Computed values

compound	symmetry	system	method	V/N [Å^3/atom]	measured
tetragonal Tl2CdZnF6	P4/mmm	-	DFT (LDA)	14.6	-
orthorhombic Ti3TaO7	C222_1	-	DFT-PBEsol	10.4	-
trigonal NiPtPb2	P-3m1	-	DFT-HSE06	20.2	-
tetragonal TiPdAu	I4mm	-	MACE-MPA-0 (machine-learned potential)	16.4	-
PNO	P32	-	DFT-PBEsol	11.3	-
wurtzite gallium nitride	P6_3mc	-	rMS-RPBEl	11.6	volume = 11.52 Å³/atom (diffraction)
tetragonal Na2PbGeTe4	I-42m	-	PET-MAD-S 1.6 (machine-learned potential)	31.2	-
trigonal Au2In2Sb	P-3m1	-	DFT-r2SCAN	24.1	-
hexagonal Ba3SrTa2O9	P6_3/m	-	MACE-MPA-0 (machine-learned potential)	17.0	volume = 16.35 Å³/atom (diffraction)
GaBNAs	P-6m2	-0.5% biaxial strain in the (0001) plane	rev-vdW-DF2	16.1	-
3R-WS2	R3m	-	PET-OMat-S+D3(BJ) (machine-learned potential)	17.6	volume = 17.74 Å³/atom (diffraction)
tetragonal TiSnO4	I-4m2	-	MS-PBEl	13.0	-
GeTiO4	Pmmm	-	DFT-r2SCAN	9.9	-
CsRb2Au3Bi2	R-3m	-	DFT-r2SCAN	35.5	-
tetragonal SnGe3Si6	I-4m2	-1% axial strain in the [110] direction	DFT-PBEsol	21.9	-
tetragonal RbIn4	I4/mmm	-	DFT-PBEsol	30.1	-